Calculations on tetragonal LiBa2ScO4 (space group P4/mmm) with r2SCAN meta-GGA yield a mean atomic volume of 17.0 Å3/atom.
With r2SCAN meta-GGA, we obtain for monoclinic ordered Cs0.4Li0.6I (space group C2/m) a mean atomic volume of 39.5 Å3/atom.
Calculations on Pb2YOsO6 (space group C2/m) with r2SCAN meta-GGA yield a mean atomic volume of 14.0 Å3/atom.
Measurements on BeSO4 (I-4) find a volume of 11.59 Å³/atom (diffraction). With DFT (PBE), we obtain for monoclinic beryllium sulfate (space group Pc) a mean atomic volume of 12.2 Å3/atom.
With r2SCAN meta-GGA, we obtain for tetragonal Ti2NbO3 (space group P4/mmm) a mean atomic volume of 11.6 Å3/atom.
Calculations on Sr2RhH5 (space group I4mm) with r2SCAN meta-GGA yield a mean atomic volume of 13.8 Å3/atom.
With DFT (PBE), we obtain for PdNpTe (space group P63/mmc) a mean atomic volume of 23.5 Å3/atom.
Calculations on orthorhombic RbMg8Se8Br (space group Amm2) with r2SCANh yield a mean atomic volume of 27.5 Å3/atom.
Calculations on CuZn3 (space group R-3m) with r2SCAN meta-GGA yield a mean atomic volume of 13.3 Å3/atom.
Calculations on Ni2TaAl (space group Fm-3m) with DFT (PBE) yield a mean atomic volume of 13.4 Å3/atom.
In experiments on Hg3SbAsS3 (P21/c), the volume is 24.74 Å³/atom (diffraction). Calculations on trigonal Hg3SbAsS3 (space group P3) with r2SCAN+rVV10 yield a mean atomic volume of 26.0 Å3/atom.
With r2SCAN meta-GGA, we obtain for RbFeAlF7 (space group P4mm) a mean atomic volume of 14.2 Å3/atom.
When Pd3Pb (Pm-3m) is measured, the volume is 16.16 Å³/atom (diffraction). Calculations on Pd3Pb (space group Pm-3m) with r2SCAN meta-GGA yield a mean atomic volume of 16.9 Å3/atom.
With r2SCAN+rVV10, we obtain for trigonal RuReBr6 (space group P-31m) a mean atomic volume of 27.2 Å3/atom.
Calculations on orthorhombic Tl2ThF6 (space group Pccm) with r2SCAN meta-GGA yield a mean atomic volume of 23.5 Å3/atom.
Experiment gives Mn2O3 (Ia-3) a volume of 10.45 Å³/atom (diffraction). Calculations on orthorhombic manganese(III) oxide (space group Immm) with r2SCAN+U yield a mean atomic volume of 10.6 Å3/atom.
Calculations on MnPt15Al4 (space group Cmmm) with r2SCAN meta-GGA yield a mean atomic volume of 15.3 Å3/atom.
Calculations on hexagonal ErCuGe (space group P6_3mc) with DFT (PBE) yield a mean atomic volume of 18.6 Å3/atom.
With DFT (PBE), we obtain for NaVCl3 (space group Pnnm) a mean atomic volume of 25.2 Å3/atom.
With DFT (PBE), we obtain for LiYSi (space group P-62m) a mean atomic volume of 20.0 Å3/atom.
Calculations on hexagonal Ag6Ge (space group P6_3/m) with r2SCAN+rVV10 yield a mean atomic volume of 17.0 Å3/atom.
Calculations on monoclinic Sc2ClF5 (space group Pm) with r2SCAN+rVV10 yield a mean atomic volume of 18.9 Å3/atom.
When PbCl2 (Pnma) is measured, the volume is 25.91 Å³/atom (diffraction). Calculations on cotunnite (lead chloride) (space group Pnma) with r2SCAN meta-GGA yield a mean atomic volume of 26.7 Å3/atom.
With r2SCAN+rVV10, we obtain for tetragonal NaCu2Sb2 (space group I4/mmm) a mean atomic volume of 21.0 Å3/atom.
With HSE06 hybrid DFT, we obtain for tetragonal Sr4Bi2O (space group I4/mmm) a mean atomic volume of 31.6 Å3/atom.
Experiment gives Nb3Cl7 (Cmce) a volume of 22.77 Å³/atom (diffraction). Calculations on monoclinic Nb3Cl7 (space group Cm) with r2SCAN+rVV10 yield a mean atomic volume of 23.9 Å3/atom.
With r2SCAN meta-GGA, we obtain for monoclinic Ca4Cu5O10 (space group C2/m) a mean atomic volume of 12.3 Å3/atom.
With r2SCAN meta-GGA, we obtain for tetragonal YGeB (space group I4_1md) a mean atomic volume of 15.8 Å3/atom.
Calculations on rhombohedral Mo3Re2C4 (space group R3m) with r2SCAN meta-GGA yield a mean atomic volume of 10.8 Å3/atom.
Calculations on orthorhombic CaCeO3 (space group Pnma) with r2SCAN meta-GGA yield a mean atomic volume of 14.8 Å3/atom.
When LiIrIn2 (Fm-3m) is measured, the volume is 16.88 Å³/atom (diffraction). Calculations on LiIrIn2 (space group Cmcm) with r2SCAN meta-GGA yield a mean atomic volume of 19.9 Å3/atom.
When CaMnGe (P4/nmm) is measured, the volume is 21.53 Å³/atom (diffraction). Calculations on hexagonal CaMnGe (space group P-62m) with r2SCAN meta-GGA yield a mean atomic volume of 21.0 Å3/atom.